Simulation summary

We ran HSE06 on Cs2AgVS4 (Fddd) and found that its volume per atom is 32.4 A^3/atom. As measured, it has a volume of 30.87 Å³/atom (diffraction).
We ran r2SCAN on MnFe2Co (Pmm2) and found that its volume per atom is 12.2 A^3/atom.
We ran HSE06 on delta-TaNO and found that its volume per atom is 13.0 A^3/atom. Measurements on TaNO (P21/c) find a volume of 10.66 Å³/atom (diffraction).
When Pt2AgIrCu4Al12 (Cm) is calculated with PBEsol, the volume per atom is 15.4 A^3/atom.
We ran r2SCAN on Ta8Ni3Pt (P422) and found that its volume per atom is 16.0 A^3/atom.
We ran PET-MAD-S 1.6 (machine-learned potential) on Cd5STe2Se2 (Cm) and found that its volume per atom is 24.6 A^3/atom.
We ran PBEsol on GdCoBC (Cc) and found that its volume per atom is 12.6 A^3/atom.
When Sr2HfPbO6 (P21/c) is calculated with SevenNet-0+D3(BJ) (machine-learned potential), the volume per atom is 14.3 A^3/atom.
When GaIn4BP6 (Cm) is calculated with PBEsol, the volume per atom is 21.8 A^3/atom.
We ran PET-OMAD-S (machine-learned potential) on In2Al3Ga3P6Sb2 (Cm) and found that its volume per atom is 23.5 A^3/atom.
We ran HSE06 on La2Sc2O4SeS (Amm2) and found that its volume per atom is 17.6 A^3/atom.
We ran r2SCAN on WNbCr2C3 (Cm) (remark: doubtful) and found that its volume per atom is 10.6 A^3/atom.
When TaVO5 (P4/n) is calculated with TM (remark: doubtful: this method may have relaxed the cell to another structure than the given one), the volume per atom is 12.7 A^3/atom. In experiments on TaVO5 (Pnma), the volume is 16.19 Å³/atom (diffraction).
When HfIrCoIn (F-43m) is calculated with SevenNet-l3i5 (machine-learned potential), the volume per atom is 16.4 A^3/atom.
When Pb2CdO2BrCl (P-1) is calculated with r²SCAN+rVV10, the volume per atom is 22.2 A^3/atom.
We ran PBEsol on CsK2Br3 (I4/mmm) and found that its volume per atom is 39.7 A^3/atom.
We ran PET-OMat-S (machine-learned potential) on Ti4Mn16AlGa3 (P-43m) and found that its volume per atom is 12.4 A^3/atom.
When ZrSe2Cl2 (C2/m) is calculated with PET-OMAD-S+D3(BJ) (machine-learned potential), the volume per atom is 22.4 A^3/atom.
We ran BEEF-vdW on VZn2Ga (P4/mmm) and found that its volume per atom is 14.4 A^3/atom.
We ran PBEsol on SnGe2SeTe2 (Cm) and found that its volume per atom is 26.2 A^3/atom.
We ran PBEsol on HgSbP (P3m1) and found that its volume per atom is 22.9 A^3/atom.
When Pd5Zn2Si (Pbam) is calculated with PBEsol, the volume per atom is 13.8 A^3/atom.
When CsAuS2 (P4/mbm) is calculated with r2SCAN, the volume per atom is 29.6 A^3/atom.
We ran r2SCAN on BeTlBr3 (C2/m) and found that its volume per atom is 29.7 A^3/atom.